First-principles data

| crystal | space group | expt. | method | remark | heat of formation [eV per atom] |
|---|---|---|---|---|---|
| beta-Si3N4 | - | formation enthalpy = -828 kJ/mol (powder, 298.15 K, fluorine combustion calorimetry) | PBE+D3(BJ) | - | -1.20 |
| YSc2In2N5 | I4mm | - | vdW-DF-C09 | doubtful: it includes the strain energy of another functional's geometry | -1.38 |